crystal & symmetry & system & theory & calculated band gap [eV] & lab value \\
\hline
tetragonal TlInSe$_2$ & - & (101)-oriented surface, 5.2 Å film & HSE06@PBE & 2.11 & bulk TlInSe2 (I4/mcm): band gap = 1.12 eV (thermal gap from electrical transport) \\
InGaAl2O6 & R3 & - & GW (G0W0@PBE) & 5.18 & - \\
C3 Ge1 Si3 Sn1 & P3m1 & (11$\bar{2}$0)-oriented surface, 6.8 Å film & DFT (r2SCAN) & 0.46 & - \\
Mo & Im-3m & (110) surface, 11.1 Å film & DFT-PBE & 0.00 & bulk Mo (Im-3m): band gap = 0 eV (a metal, no gap) \\
ordered In$_{0.5}$Al$_{0.25}$Ga$_{0.25}$S$_{0.25}$Se$_{0.75}$ & P3m1 & - & revPBE+D3(BJ) & 0.93 & - \\
Mg2CdZnO4 & Cm & (010) surface, 6.7 Å film & DFT (r2SCAN) & 2.19 & - \\
B1 N1 & P$\bar{6}$m2 & - & rVV10 & 4.29 & optical gap = 6.04 eV (deep-UV cryogenic micro-photoluminescence of the exciton) \\
Ge2 O6 Sn1 & C2 & - & DFT-PBEsol & 2.57 & - \\